Simulation summary

## α′-Ga₂S₃ [Cc, #9]
r²SCAN results
calculated widest DOS gap near the Fermi level EF: 2.327 eV
calculated highest occupied to lowest unoccupied eigenvalue gap: 2.327 eV
measured: band gap 3.2 eV

## HgCd₃Se₂Te₂ [Pm, #6]
r²SCANh results
calculated widest DOS gap near the Fermi level EF: 0.609 eV
calculated highest occupied to lowest unoccupied eigenvalue gap: 0.609 eV

## CsK4CuO2Se [P4/mmm], N substituting for O, 1 in 8
HSE06+SOC results
remark: doubtful
calculated widest DOS gap near the Fermi level EF: 1.527 eV

## Ti₅Li₄O₁₂ [C2/c, #15]
r²SCAN results
calculated widest DOS gap near the Fermi level EF: 3.191 eV
calculated highest occupied to lowest unoccupied eigenvalue gap: 3.191 eV
measured: Ti5Li4O12 (alloy, Fd-3m): band gap 3.14 eV (film, 295 K, spectroscopic ellipsometry)

## AgLaGeTe₃ [P2₁/m, #11], neutral vacancy on the Te sublattice (V_Te) (next to 1 Ag, 2 Ge and 3 La), supercell size: 24 atoms
MS-PBEl results
calculated widest DOS gap near the Fermi level EF: 0.918 eV
calculated highest occupied to lowest unoccupied eigenvalue gap: 0.918 eV

## SnSrO₃ [P2₁/m, #11], neutral vacancy on the Sr sublattice (V_Sr), supercell size: 30 atoms
HSE06 results
calculated widest DOS gap near the Fermi level EF: 1.971 eV
calculated highest occupied to lowest unoccupied eigenvalue gap: 0.932 eV
net spin magnetisation per cell: 2 μ_B
maximum spin magnetic moment on a single atom: 0.742 μ_B
measured: undoped SnSrO3 (Pnma): band gap 3.88 eV (powder, optical absorption edge)

## Al₃Ga₄Sb₇ [R3, #146], substitutional Ge on the Ga site (Ge_Ga) (site 2 of 2), substituted fraction x = 1/8
HSE06 results
calculated widest DOS gap near the Fermi level EF: 0.845 eV
calculated highest occupied to lowest unoccupied eigenvalue gap: 0.000 eV

## Cu2ZnSiS4 [Pmn21], Re substituting for Si, 1 in 4
HSE06 results
calculated widest DOS gap near the Fermi level EF: 1.213 eV
calculated highest occupied to lowest unoccupied eigenvalue gap: 1.213 eV
net spin magnetisation per cell: 1 μ_B
maximum spin magnetic moment on a single atom: 0.545 μ_B
measured: undoped Cu2ZnSiS4 (orthorhombic, wurtzite-derived, Pmn21): band gap 2.94 eV

## 2H-SiC, substitutional Se on the C site (Se_C), substituted fraction x = 1/36
HSE06 results
remark: doubtful: the moment doesn't fit the electron count, so bands are partly filled on this k-mesh
calculated widest DOS gap near the Fermi level EF: 2.563 eV
calculated highest occupied to lowest unoccupied eigenvalue gap: 0.000 eV
net spin magnetisation per cell: 1 μ_B
maximum spin magnetic moment on a single atom: 0.048 μ_B
measured: undoped SiC (2H, P63mc): band gap 3.33 eV

## MnSn2O2Cl2, sheet
HSE06 results
calculated widest DOS gap near the Fermi level EF: 3.261 eV
calculated highest occupied to lowest unoccupied eigenvalue gap: 3.261 eV
maximum spin magnetic moment on a single atom: 4.556 μ_B

## post-perovskite CoNaF₃, substitutional Cl on the F site (Cl_F) (site 1 of 2), substituted fraction x = 1/18
HSE06 results
remark: doubtful
calculated widest DOS gap near the Fermi level EF: 4.597 eV
calculated highest occupied to lowest unoccupied eigenvalue gap: 4.597 eV

## MgZn7O8 [Cm], neutral Zn vacancy (site 3 of 7), 32-atom cell
PBEsol+D3 results
calculated widest DOS gap near the Fermi level EF: 1.198 eV
calculated highest occupied to lowest unoccupied eigenvalue gap: 0.000 eV